formula, space group, case, functional, remark, result, expt.
ZrTeSe, #216, -, r²SCAN+rVV10, -, V/N 29.1 Å³ per atom, -
GaHf11N12, #187, compare: mixture, RPBE against the same mixture, -, RPBE reaction energy for formation from the competing phases 62 meV atom⁻¹, -
K3AlS3, C2/m, -, r2SCAN, -, calculated electronic band gap 3.45 eV, -
NaLuO2, #12, -, PBEsol, -, density 7.52 g/cc, -
CoO2, P-3m1, -, PBE, -, largest site-resolved magnetic moment 0.71 μB; magnetization 0.00 T; abs(P(EF)) 0.0 %; energy of the lowest non-ferromagnetic order relative to the ferromagnetic state -1 meV per magnetic atom, -
K4Na5Lu9O18, #12, -, r2SCAN, -, V/N 14.2 Å³ per atom, -
"hexagonal 4H-SiC with Al at a doping level of 10^17.2 cm⁻³ (growth conditions: 1200 °C, anion share 1)", -, -, HSE06 with charged-cell correction, -, acceptor level EA 0.213 eV, -
CaN, #12, (100)-oriented surface, r²SCAN+rVV10, may be polar, E_surf 0.81 J/m², -
LiCaN, Pnma, -, r2SCAN, -, total magnetic moment per atom 0.00 μB/atom, -
ZrIr5AuAl3, #139, "(001)-oriented surface, a different cut", r2SCAN, -, E_surf 1.88 J/m², -
Li2SO4·H2O, #4, -, r2SCAN, -, density 2.08 g/cc; energy above the convex hull of competing phases -2 meV atom⁻¹; energy of cohesion 4.24 eV/atom, density 2.06 g/cm³ (given as specific gravity)
hexagonal Fe3Sn, -, -, r2SCAN, -, V/N 14.2 Å³ per atom, volume 13.98 Å³/atom (diffraction)